DFT results

* SnPb4Se2Te3 (R3m, rhombohedral), at 1 GPa: HSE06 lattice constant a 4.451 Å, unit cell dimension c 54.56 Å, crystallographic density D_x 7.919 g/cm3, average nearest-neighbour interatomic distance 3.118 Å, minimum distance from Se to its nearest neighbors 3.060 Å, longest Se bond length in the first coordination shell 3.108 Å
* W3TaSSe7 (P3m1, trigonal), -0.5% uniaxial strain along [11-20]: r²SCAN+D3(BJ) volume per atom 21 Å3/atom
* MnO3Cl (Cmc2_1, orthorhombic): LDA (remark: doubtful: it relaxed to a cell whose proportions differ from the given one's by over 8%) volume per atom 14 Å3/atom
* PrRhNiSnSb (P4/nmm): PET-OMat-S (machine-learned potential) E_form -0.7 eV per atom
* AgTi (R-3m, rhombohedral): PET-OMat-S (machine-learned potential) volume per atom 17 Å3/atom; vs experimental value: AgTi (P4/mmm): volume = 17.17 Å³/atom (diffraction)
* WGe2 (Fddd, orthorhombic): r²SCAN electronic DOS in a window of about ±0.2 eV centered on the Fermi energy 0.434 states/eV per atom
* HfTi3N2 (Imma): PBEsol electronic DOS in a window of about ±0.4 eV centered on the Fermi energy 0.495 states/eV per atom
* NiPdGe2 (P4mm, tetragonal): LDA electronic DOS in a window of about ±0.2 eV centered on the Fermi energy 0.298 states/eV per atom, average electron speed at the Fermi level 6.260 10⁵ m/s
* ReWMoNbSe8 (Pmm2, orthorhombic), -0.75% biaxial strain in the (010) plane: GFN1-xTB (tight binding) electronic DOS in a window of about ±0.4 eV centered on the Fermi energy 0.470 states/eV per atom, strain energy E_s 0.641 meV/atom, mean in-plane stress σ_∥ (positive = tensile) -0.920 GPa
* Al6CoFeMn4 (Amm2, orthorhombic): v2-sregTM electronic DOS in a window of about ±0.4 eV centered on the Fermi energy 0.620 states/eV per atom, spin polarization P close to the Fermi level -60.15 %, largest local magnetic moment (spin contribution) 2.248 μB
* ilmenite TiNiO3 (R-3, rhombohedral), +2% uniaxial strain along [0001]: vdW-DF2 largest local magnetic moment (spin contribution) 1.538 μB; vs experimental value: unstrained TiNiO3 (R-3): ordered moment = 2.25 μB (powder, for Ni, neutron diffraction)
* WMnSe4 (P2/c, monoclinic): PET-OMat-S (machine-learned potential) (remark: without LO-TO splitting) highest-frequency Γ mode without LO–TO splitting 266 cm^-1
* Na2BaGeSSe3 (Cm, monoclinic), -1% biaxial strain in the (001) plane: GLLB-SC conduction-band effective mass 0.53 m_e
* Sn2AuPt9 (P4/mmm, tetragonal), +3% biaxial strain in the (001) plane: r²SCAN+rVV10+SOC electronic DOS in a window of about ±0.4 eV centered on the Fermi energy 0.748 states/eV per atom
* Ti3Cu4 (I4/mmm): SOGGA electronic DOS in a window of about ±0.2 eV centered on the Fermi energy 0.542 states/eV per atom, spin polarization P close to the Fermi level 3.36 %, largest local magnetic moment (spin contribution) 0.245 μB; vs experimental value: ordered moment = 0.17 μB (single crystal, for Ti, 5 K, single-crystal neutron diffraction)
* CrSrO4 (Pnma, orthorhombic), on the lattice of BaCrO4: r²SCANh theoretical VBM–CBM gap 3.6 eV; vs experimental value: unstrained CrSrO4 (P21/c): band gap = 2.44 eV (powder, UV-visible diffuse reflectance)